compound	symmetry	case	functional	remark	highest optical phonon frequency at Γ [cm^-1]	measured
CaZnAuAl	Cmc21	-	PET-OMat-S (machine-learned potential)	without LO-TO splitting	261	-
silver tetrachloroaurate	C2/c	+1% biaxial strain in the (001) plane	PET-OMAD-S+D3(BJ) (machine-learned potential)	without LO-TO splitting	350	-
A15 Ta₃Au	Pm3̄n	+1% biaxial strain in the (001) plane	HSE12	without LO-TO splitting	260	-
RbCuS (rubidium copper sulfide)	I4/mmm	-	DFT-PBEsol	without LO-TO splitting	423	-
Y2O2Te	I4/mmm	-1.6% biaxial strain in the (110) plane	DFT-PBEsol	without LO-TO splitting	541	-
NaMoGa₂F₆ (sodium molybdenum gallium fluoride)	Fm3̄m	-	DFT-r2SCAN	without LO-TO splitting	554	-
Zr₂TaN₃ (zirconium tantalum nitride)	Immm	-	DFT-PBEsol	without LO-TO splitting	548	-
ordered HfSe₁.₅Te₀.₅	P3m1	-1.5% uniaxial strain along [1-100]	r2SCAN+D3(BJ)	without LO-TO splitting	226	-
Sr4SSe3	Cmmm	on the lattice of Ba4SSe3	DFT-r2SCAN	without LO-TO splitting	155	-
Sr4SbAs	Cmcm	-	PET-OMAD-S (machine-learned potential)	without LO-TO splitting	156	-
solid hydrogen peroxide (HO)	-	-	HSE06+D3	without LO-TO splitting	3424	-
alpha-tungsten trioxide	P4/ncc	-3% uniaxial strain along [110]	DFT-HSE06	without LO-TO splitting	1114	-
Cs2SrCdCl6	Fm-3m	-0.8% biaxial strain in the (110) plane	DFT-PBEsol	without LO-TO splitting	286	-
Au-Co-Ni compound Au₁₀CoNi	I4/mmm	-	DFT-r2SCAN	not the ground state; without LO-TO splitting	213	-
In₃PAsSb	Imm2	-	PET-MAD-S 1.6 (machine-learned potential)	without LO-TO splitting	288	-
Mg2Cd3Se5	I-4m2	-	DFT-r2SCAN	without LO-TO splitting	316	-
1T-zirconium disulfide	P3̄m1	-	r2SCAN+D3(BJ)	without LO-TO splitting	330	highest zone-centre phonon = 332.7 cm⁻¹ (1T trigonal (phase I), powder, Raman scattering)
Cd₂HgZnSe₃S	Pmm2	+2.4% biaxial strain in the (001) plane, other dimensions held	PET-MAD-S 1.6 (machine-learned potential)	without LO-TO splitting	248	-
PdCd2	P-3m1	-	DFT-HSE06	without LO-TO splitting	170	-
Lu2RuNi3	R-3m	-1.2% biaxial strain in the (10-10) plane	DFT-PBEsol	without LO-TO splitting	305	-
AlPdAu6	I4/mmm	on the lattice of MgPdAu6	DFT-r2SCAN	without LO-TO splitting	200	-
ordered Mg₀.₇₅Zn₀.₂₅Se	P4̄3m	-	PET-OMAD-S (machine-learned potential)	without LO-TO splitting	297	-
wurtzite zinc sulfide	P6₃mc	+4.5% shear strain between [1-100] and [0001]	DFT-r2SCAN	without LO-TO splitting	339	unstrained ZnS (F-43m): highest zone-centre phonon = 276.9 cm⁻¹ (inelastic neutron scattering at room temperature)
pyrochlore lutetium titanate	-	+1% biaxial strain in the (001) plane, other dimensions held	DFT-PBEsol	without LO-TO splitting	771	-